DFT results

Experiment gives Se (P3221) a band gap of 1.8 eV (hexagonal selenium, quoted experimental value). We ran revPBE on trigonal Se (P3221) (remark: it relaxed far from the starting structure) and found that its calculated band gap is 1.90 eV.

When alpha-manganous sulfate is calculated with revPBE (remark: in its own antiferromagnetic order), the magnetization M is 0.00 μB/atom.